Computed values

Compound  Symmetry  Theory  Shear modulus [GPa]  Elastic modulus (E) [GPa]  lab value
K3Fe2Sc(SeO3)6  P-31m  DFT-r2SCAN  21  55  -
tetragonal Ag₂GaAlSe₄  I-4  DFT-r2SCAN  17  47  -
trigonal InSb₁₀Te  P3m1  r2SCAN+rVV10  22  55  -
hexagonal Ga₂TeSe  P6₃mc  r2SCAN+D4  17  42  -
LiBTe2  I-42d  DFT-r2SCAN  22  56  -
thortveitite (Sc₂Si₂O₇)  -  DFT-r2SCAN  78  204  Young's modulus 229 GPa (beta (type C), ceramic, 300 K, nanoindentation)
rhombohedral ZnIn₂SnO₆  R3  DFT-r2SCAN  62  166  -
Be4SeO7  F-43m  DFT-r2SCAN  132  325  -
Sr4CrV3O12  Cmmm  r2SCAN+U  116  288  -
LiB3O5  P21  DFT-r2SCAN  118  287  -
hexagonal ScW₂C₃  P6₃/mcm  DFT-r2SCAN  218  532  -
trigonal BiScTeO₆  P-31c  DFT-r2SCAN  65  168  -
triclinic K₃V₅O₁₄  P-1  r2SCAN+rVV10  10  26  -
CoSb₃ skutterudite  -  DFT-r2SCAN  66  160  shear modulus 60 GPa (skutterudite, 298 K, 99% dense), Young's modulus 148 GPa (skutterudite, 298 K, 99% dense)
orthorhombic Ti₅Ge₂N₈  Cmmm  DFT-r2SCAN  169  416  -
trigonal Hf₄B₂N₃  P-3m1  DFT-r2SCAN  197  475  -
tetragonal La₅Rh₃  P4/ncc  DFT-r2SCAN  8  24  -
orthorhombic MgAl₃SiP₅  C222₁  r2SCAN+rVV10  46  117  -
tetragonal ScMnPd₂  P4/mmm  DFT-r2SCAN  36  99  -
tetragonal CoFe₃Rh₈O₁₆  P-4m2  r2SCAN+U  54  147  -
Ta2B  I4/m  DFT-r2SCAN  186  449  -
cubic CuGa(CN)₄  P-43m  r2SCAN+D4  4  12  -
Ti2WC3  P-3m1  DFT-r2SCAN  220  531  -
cubic NaSbTe₂  Fd-3m  r2SCAN+rVV10  21  52  -